Computed values

Experimentally, bulk HfO2 (phase not stated) has a band gap of 5.6 eV.
Task: estimate the HSE06@PBE result for a (001) slab of rutile HfO2 (film 6.4 angstroms in thickness).
Answer: calculated band gap E_g 5.9 eV

Experiment gives bulk MgCl2 (R-3m) a band gap of 9.2 eV.
Q: What does HSE06@PBE give for a sheet of alpha-MgCl2 (R-3m) (2 layers)?
A: The calculated band gap E_g is 7.3 eV.

Q: What does r²SCAN give for a (110)-oriented film of SnSeS (≈8-Å-thick layer, film plane {100} in the underlying cubic frame)?
A: The calculated band gap E_g is 1.0 eV.

Q: What does HSE06 give for a (11-20) slab of K4BePAs (R3m) (film 11.3 angstroms in thickness)?
A: The calculated band gap E_g is 1.1 eV.

Task: estimate the PBE result for MgSnPb3Se3Te2 (Cm).
Answer: calculated band gap E_g 0.5 eV

Q: What does HSE06@PBE give for a (100) slab of MgZnF4 (Cmmm) (film 13.4 angstroms in thickness)?
A: The calculated band gap E_g is 6.6 eV.

Task: estimate the PBEsol result for a (10-10) slab of Ti2NbAl3 (P-3m1) (film 7.8 angstroms in thickness).
Answer: calculated band gap E_g 0.0 eV

In the lab, NbSiAs (P4/nmm) shows a band gap of 0 eV (a metal, no gap).
Q: What does r2SCAN+D3(BJ)-ATM give for NbSiAs (P4/nmm)?
A: The calculated band gap E_g is 0.0 eV.

Task: estimate the PBE0@PBE result for Bi2ZnS4 (I-42d) (remark: doubtful: the k-points may have missed a band edge, or a crossing of bands).
Answer: calculated band gap E_g 2.6 eV

Task: estimate the r²SCAN result for a (010) slab of Au2O3 (Fdd2) (film 6.4 angstroms in thickness).
Answer: calculated band gap E_g 0.3 eV

Measurements on bulk HfS2 (P-3m1) find a band gap of 1.9 eV.
Q: What does LDA give for a sheet of 1T-HfS2 (P-3m1) (4 layers)?
A: The calculated band gap E_g is 0.9 eV.

Task: estimate the LDA result for an ultrathin sheet of WSeTe (P6_3mc) (2-layer).
Answer: calculated band gap E_g 0.8 eV

Task: estimate the HSE06@PBE result for BiSb3Se3Te3 (Cm).
Answer: calculated band gap E_g 0.3 eV

Task: estimate the PBE0@PBE result for AgTlSe (Pnma).
Answer: calculated band gap E_g 1.8 eV

Q: What does r²SCAN give for a (001) slab of HfSnO4 (P2_1/m) (film 13.6 angstroms in thickness)?
A: The calculated band gap E_g is 2.8 eV.

Q: What does PBEsol give for In2GaP3 (I-4m2)?
A: The calculated band gap E_g is 0.8 eV.

Task: estimate the HSE06 result for a sheet of GeSb2Te4 (R3m) (1 layer).
Answer: calculated band gap E_g 0.6 eV

Q: What does LDA give for the (11-20) surface of YSc2AlN4 (R3m) (4.7 Å film)?
A: The calculated band gap E_g is 1.2 eV.

Task: estimate the r²SCAN result for an ultrathin sheet of PtP2SnSe6 (C2) (number of layers: 1).
Answer: calculated band gap E_g 1.1 eV

Task: estimate the HSE06@PBE result for Hg3O2Cl2 (P2_1/c).
Answer: calculated band gap E_g 1.3 eV

Task: estimate the AM05 result for gamma-Y2Si2O7.
Answer: calculated band gap E_g 5.1 eV

Q: What does HSE06@PBE give for a (110) slab of BSbO4 (I4_1/amd) (film 4.4 angstroms in thickness)?
A: The calculated band gap E_g is 3.2 eV.

Experiment gives C (diamond, Fd-3m) a band gap of 5.45 eV (undoped).
Q: What does HSE06@PBE give for a (110) slab of C (Fd-3m) (7.5-Å-thick slab passivated with hydrogen)?
A: The calculated band gap E_g is 3.0 eV.

Task: estimate the HSE06@PBE result for an ultrathin sheet of GeO (P4/nmm) (3-layer).
Answer: calculated band gap E_g 2.0 eV